Computed values

BaSiO3 (R-3m), -4.5% uniaxial strain along [1-100] by HSE06 -> calculated minimum direct energy gap 5.807 eV
F$_6$HgMo (R$\bar{3}$m) by HISS -> calculated minimum direct energy gap 1.478 eV
Ga2SSeTe (#8) by HSE06 -> calculated minimum direct energy gap 1.627 eV
Al$_3$As$_5$BGa (R3m), (0001) plane strained biaxially by -2.25%, remaining dimensions unchanged by RS-DDH -> calculated minimum direct energy gap 0.938 eV
ordered Ga$_{0.25}$Al$_{0.75}$N (Amm2), +1% axial strain in the [100] direction by GW (G₀W₀@HSE06) -> calculated minimum direct energy gap 4.968 eV [measured: Ga0.25Al0.75N (alloy, wurtzite, P63mc): band gap 5.25 eV (film, 300 K, deep-UV photoluminescence)]
PtS$_3$SeSn (Cm), +3% strain along the [001] axis, no transverse cell relaxation by MS-PBEl -> calculated minimum direct energy gap 1.311 eV
Zn4SSe2Te (R3m) by r²SCAN0 -> calculated minimum direct energy gap 2.349 eV
Cd$_2$Na$_2$SSe$_2$ (C2/m) by HSE06 -> calculated minimum direct energy gap 2.163 eV
Ag$_2$GeS$_3$TeZn (Cm) by HSE06 -> calculated minimum direct energy gap 1.121 eV
BiO$_4$Y (C2/c) by PBEsol -> calculated minimum direct energy gap 0.849 eV
MgSiO3 (R32), at 6 GPa by HSE06 -> calculated minimum direct energy gap 7.710 eV [measured: MgSiO3 (enstatite, Pbca) at ambient pressure: band gap 8.8 eV (300 K, normal-incidence specular reflectance)]
AlPS$_2$SeTe (P1) by B3LYP -> calculated minimum direct energy gap 2.745 eV
SiGeN2O (P1), -0.75% biaxial strain in the (001) plane by r2SCAN -> calculated minimum direct energy gap 4.440 eV
Ba$_2$N$_4$TiZr (P4mm), ε$_{biax}$ = +2.4% in the (001) plane by HSE06 -> calculated minimum direct energy gap 1.953 eV, strain energy per atom 13.04 meV/atom, mean biaxial stress (tension positive) 5.090 GPa
Cd$_3$STe$_3$Zn (R3m) by AM05+U -> calculated minimum direct energy gap 0.335 eV
AlAs$_4$Ga$_2$In (I$\bar{4}$2m) by HSE06 -> calculated minimum direct energy gap 1.304 eV
copper(I) tetracyanoborate (CuBC$_4$N$_4$) (P$\bar{4}$3m) by HSE06 -> calculated minimum direct energy gap 4.974 eV
CuAlTe2 (Pm), at 1 GPa by HSE06+D3 (remark: doubtful) -> calculated minimum direct energy gap 1.377 eV [measured: CuAlTe2 (I-42d) at ambient pressure: band gap 2.06 eV (approximate)]
Ba2GaTaO6 (Fm-3m) by r²SCAN+rVV10 -> calculated minimum direct energy gap 4.464 eV
Ca$_5$O$_6$Sr (C2/m) by GW (G₀W₀@PBEsol) -> calculated minimum direct energy gap 6.015 eV
KLaTi2O6 (C2/m) by HSE06 -> calculated minimum direct energy gap 5.201 eV, hole effective mass m$_h$* harmonically averaged over directions 1.371 m0
C$_2$GeN$_2$S$_2$ (P$\bar{1}$), constrained to the SnC$_2$N$_2$S$_2$ lattice by r²SCAN+rVV10 -> calculated minimum direct energy gap 2.377 eV
BaBr$_6$Ge$_2$ (C2/m), constrained to the PbGe$_2$Br$_6$ lattice by evGW0@r²SCAN -> calculated minimum direct energy gap 4.016 eV
CaGaAlS4 (Cmcm) by HSE06 -> calculated minimum direct energy gap 2.846 eV